At the hybrid DFT (HSE06) level, rhombohedral Hg2Be3S5 (R3m) shows a volume of 18.4 Å³/atom.
According to PET-MAD-S 1.6 (machine-learned potential), orthorhombic IrCu3 (Pmm2) has a volume of 12.3 Å³/atom.
According to hybrid DFT (HSE06), Na2InNbO4 (I-42m) (remark: doubtful: it relaxed to a cell whose proportions differ from the given one's by over 8%) has a volume of 17.1 Å³/atom.
At the PET-OMAD-S (machine-learned potential) level, 4H-SiC (P63mc) shows a volume of 10.4 Å³/atom. As measured, SiC (R3m) has a volume of 10.33 Å³/atom (diffraction).
At the PET-OMat-S (machine-learned potential) level, orthorhombic HfSe2 (Fddd) shows a volume of 26.3 Å³/atom.
At the DFT (LDA) level, trigonal MgLuPt2Al2 (P-3m1) shows a volume of 16.8 Å³/atom.
According to DFT (PBEsol), tetragonal MgV2Rh3 (P4/mmm) has a volume of 13.8 Å³/atom.
According to rev-vdW-DF2, orthorhombic ordered BaMgSe0.5S1.5 (Pmm2) has a volume of 26.2 Å³/atom.
At the DFT (r2SCAN) level, beta-HfMo2O8 (C2/c) (+2% biaxial strain in the (001) plane) shows a volume of 13.2 Å³/atom.
At the DFT (r2SCAN) level, hexagonal SrSb (P63/mmc) shows a volume of 37.4 Å³/atom.
At the r²SCAN+D3(BJ)-ATM level, monoclinic Ca2SiO4 (P21/m) shows a volume of 13.0 Å³/atom. Experimentally, Ca2SiO4 (P21/c) has a volume of 12.33 Å³/atom (diffraction).
At the DFT (r2SCAN) level, Ag6As2O6SeS (R3) shows a volume of 17.5 Å³/atom.
According to DFT (r2SCAN), orthorhombic ordered Co2Hf0.5Zr0.5Si2 (Cmmm) has a volume of 13.2 Å³/atom.
At the PET-OMat-S (machine-learned potential) level, rhombohedral LiCdSeI (R3m) shows a volume of 31.3 Å³/atom.
According to DFT (PBEsol), tetragonal ordered Mg0.75Zn0.25Se (I-42m) has a volume of 25.2 Å³/atom.
According to rSCAN, tetragonal Pt2Al (I4/mmm) has a volume of 14.6 Å³/atom.
According to hybrid DFT (HSE06), cubic Ti3PtN (Pm-3m) has a volume of 13.4 Å³/atom.
According to PET-OMat-S (machine-learned potential), orthorhombic Ag3Y6Al2In (Immm) has a volume of 24.8 Å³/atom.
According to DFT (r2SCAN), rhombohedral NiCoGe2Si2 (R3m) has a volume of 13.8 Å³/atom.
At the PET-MAD-S 1.6 (machine-learned potential) level, hexagonal CaZnSn (P63mc) (at 0.5 gigapascals) shows a volume of 23.4 Å³/atom. In experiments on CaZnSn (P63mc) at ambient pressure, the volume is 23.86 Å³/atom (diffraction).
At the PET-OMat-S (machine-learned potential) level, orthorhombic ordered MgAl1.5In1.5 (C222) shows a volume of 21.3 Å³/atom.
At the hybrid DFT (HSE06) level, FrPtCl6 (R-3m) shows a volume of 32.0 Å³/atom.
According to SCAN, hexagonal CsNaTe (P-6m2) has a volume of 42.9 Å³/atom.
At the DFT (PBEsol) level, orthorhombic Cs3Au2Br (Immm) (at 2 gigapascals) shows a volume of 39.9 Å³/atom.
At the DFT (PBEsol) level, trigonal InAu2ZnAl (P3m1) shows a volume of 18.9 Å³/atom.
At the r²SCAN+SOC level, tetragonal RuAl (P4/mmm) shows a volume of 13.3 Å³/atom. As measured, RuAl (Pm-3m) has a volume of 13.39 Å³/atom (diffraction).
According to TM, VMoSb4 (Cm) has a volume of 20.4 Å³/atom.
At the rSCAN level, cubic SnHfO3 shows a volume of 14.0 Å³/atom.
According to hybrid DFT (HSE06), cubic Rb3TeF (Pm-3m) (biaxially strained by +1% in the (001) plane) has a volume of 34.8 Å³/atom.
At the DFT (PBEsol) level, orthorhombic MgHN (Ama2) shows a volume of 9.5 Å³/atom. When MgHN (P6/m) is measured, the volume is 11.87 Å³/atom (300 K, diffraction).
According to r²SCAN+rVV10, V4MoAl (P4/mmm) has a volume of 13.8 Å³/atom.
According to Stillinger-Weber (force field), tetragonal CdZn2S2Se (I-4m2) (at 1 gigapascals) has a volume of 22.3 Å³/atom.